crystal & symmetry & functional & volume [Å³/atom] & measured \\
\hline
LaSbAs2 & Cm & r2SCAN+rVV10 & 26.3 & - \\
La2 Sr1 Zn3 & P4/mmm & r2SCAN & 27.4 & - \\
In1 Pt4 Sn12 & Im$\bar{3}$ & r2SCAN & 25.2 & - \\
Br1 Mo1 S1 Se3 & P$\bar{1}$ & r2SCAN+rVV10 & 24.8 & - \\
F9 Na2 Rb3 Rh1 & P$\bar{3}$m1 & r2SCAN & 16.1 & - \\
Sc6 Zn5 & Immm & r2SCAN & 19.6 & - \\
Mo2N3 & Cm & r2SCAN & 10.8 & - \\
K2NiS2 & Immm & r2SCAN & 22.6 & - \\
Al7 Ga4 La3 & C2/m & r2SCAN & 20.5 & - \\
Cs3NaPu2O9 & P-3m1 & r2SCAN & 17.4 & - \\
MgPd8Pt2 & C2/m & r2SCAN & 15.0 & - \\
Ba2 Ge3 Si1 & Fmmm & r2SCAN & 28.0 & - \\
Cs1 O8 Rb1 Re2 & R$\bar{3}$m & r2SCAN & 20.2 & - \\
Ba3 Ca1 Pt2 & C2/m & r2SCAN+rVV10 & 40.9 & - \\
In1 P1 Sr1 & Pnma & r2SCAN+rVV10 & 27.3 & - \\
Ag1 P1 S3 & C2/m & r2SCAN & 22.3 & volume = 21.13 Å³/atom (diffraction) \\
Ba3 Cu2 Ga2 & C2/m & r2SCAN & 30.6 & - \\
Hg3 Mg1 Te4 & Pmn2$_{1}$ & r2SCAN+rVV10 & 34.4 & - \\
Cu2 Ge2 Sc1 Y1 & P$\bar{3}$m1 & r2SCAN & 17.7 & - \\
Ca1 Ir1 Si2 & Cmcm & r2SCAN & 18.2 & - \\
La2ScS3 & P-3m1 & r2SCAN & 22.7 & - \\
N1 O2 Sr1 U1 & I4/mcm & r2SCAN & 15.5 & - \\
AgPd2O4 & Fd-3m & r2SCAN & 12.7 & - \\
Li2BaTiSe4 & I-42m & r2SCAN+rVV10 & 25.9 & - \\